DFT results

- OII-hafnium(IV) oxide: HSE06 cell length a 5.533 angstrom, b lattice parameter 3.318 angstrom, lattice parameter c 6.468 angstrom
- monoclinic Rb<sub>2</sub>Te<sub>5</sub> (space group #12): r²SCAN cell length a 11.71 angstrom, b lattice parameter 9.282 angstrom, lattice parameter c 5.828 angstrom [measured: a = 12.144, b = 9.124, c = 5.75 Å (experimental cell quoted from ICSD 30734, on the paper's own axes)]
- rhombohedral ordered In<sub>0.5</sub>Al<sub>0.5</sub>Te (space group #160): r²SCAN cell length a 4.107 angstrom, lattice parameter c 23.59 angstrom, calculated density 5.741 g/cc, avg. NN distance r<sub>NN</sub> 2.950 angstrom, minimum nearest-neighbour distance 2.811 angstrom
- hexagonal magnesium diboride, Ta at the Mg position, 1/18 substitution: r²SCAN cell length a 3.068 angstrom, lattice parameter c 3.493 angstrom, average nearest-neighbor distance at the 12-coordinate dopant site 2.446 angstrom, ΔV<sub>atom</sub>/V<sub>atom</sub> -0.557 %
- rhombohedral Cs<sub>5</sub>CuBi<sub>2</sub> (space group #166): r²SCAN cell length a 6.564 angstrom, lattice parameter c 30.14 angstrom
- Lu3Au3Sb4 (space group I-43d), As substituting for Sb, 1 in 16: HSE06 cell length a 9.772 angstrom, average nearest-neighbor distance at the 3-coordinate dopant site 2.669 angstrom, ΔV<sub>atom</sub>/V<sub>atom</sub> -0.703 %
- hexagonal MoSeTe (space group #186): r2SCAN+D3(BJ) cell length a 3.418 angstrom, lattice parameter c 13.50 angstrom, calculated density 7.357 g/cc, avg. NN distance r<sub>NN</sub> 2.597 angstrom, average layer-to-layer distance 6.750 angstrom
- orthorhombic Fe<sub>2</sub>AgS<sub>3</sub> (space group #64): r²SCAN cell length a 10.77 angstrom, b lattice parameter 6.367 angstrom, lattice parameter c 12.60 angstrom [measured: a = 11.639, b = 6.615, c = 12.693 Å (diffraction, on the paper's own axes)]